DFT results

AuAgBr6 in P312 by GGA-PBEsol => E_form -0.2 eV/atom
cubic BAs in F-43m by PET-OMat-S (machine-learned potential) => E_form 0.0 eV/atom
cesium gold bromide Cs3AuBr2 in I4/mmm, #139 by PET-MAD-S 1.6+D3(BJ) (machine-learned potential) => E_form -1.5 eV/atom
MgInGa4Se8 in F-43m by r²SCAN => E_form -0.6 eV/atom
CaLa2Hg3 intermetallic in P4/mmm, #123 by SevenNet-0 (machine-learned potential) => E_form -0.5 eV/atom
barium silver tin arsenide Ba2Ag2SnAs in P-6m2, #187 by AM05 => E_form -0.6 eV/atom
Al2 Se3 Sr1 Te1 in Aem2, #39 by r²SCAN => E_form -1.3 eV/atom
ScAgSn in P63mc by HSE (remark: doubtful: it includes the strain energy of another functional's geometry) => E_form -0.5 eV/atom
Hf1 S3 Te1 Zr1 in P3m1, #156 by rVV10 => E_form -1.5 eV/atom
K2TeO4 in I4/mmm by MACE-MPA-0 (machine-learned potential) => E_form -1.5 eV/atom
Al1 As4 B1 Ga1 In1 in Pm, #6 by rev-vdW-DF2 (remark: doubtful: it includes the strain energy of another functional's geometry) => E_form -0.1 eV/atom
Cs4 Cu4 Se1 Te3 in Cm, #8 by HSE => E_form -0.8 eV/atom
titanium palladium nitride Ti2PdN in P6_3/mmc, #194 by mBEEF => E_form -1.2 eV/atom
CrRh4 intermetallic in I4/mmm, #139 by LAK => E_form 0.1 eV/atom
KGeH3 (potassium germyl) in P2_1/m, #11 by PBEsol+D3(BJ) (remark: doubtful: it includes the strain energy of another functional's geometry) => E_form -0.2 eV/atom
barium tin nitride BaSnN2 in I-42d, #122 by PET-OMAD-S (machine-learned potential) => E_form -0.4 eV/atom
magnesium rhodium silicide MgRhSi in P-62m, #189 by r²SCAN => E_form -0.6 eV/atom
Ca1 Cl6 Ge1 Na2 in R3, #146 by r²SCAN => E_form -1.9 eV/atom
Zr2Co in I4/mcm by BEEF-vdW => E_form -0.3 eV/atom [experimental value: formation enthalpy -79.19 kJ/mol (298 K, direct synthesis calorimetry)]
Ti4InAl intermetallic in P-6m2, #187 by rev-vdW-DF2 (remark: doubtful: it includes the strain energy of another functional's geometry) => E_form -0.2 eV/atom
lanthanum tin lead oxide La6SnPbO4 in Cmmm, #65 by r²SCAN => E_form -2.4 eV/atom
TiSiO4 in P63mc by MACE-MPA-0 (machine-learned potential) => E_form -3.0 eV/atom
Ti3Co2Ga3 intermetallic in P-62m, #189 by r²SCAN => E_form -0.5 eV/atom
CsBaBr3 in R-3c by r2SCAN+rVV10 => E_form -2.5 eV/atom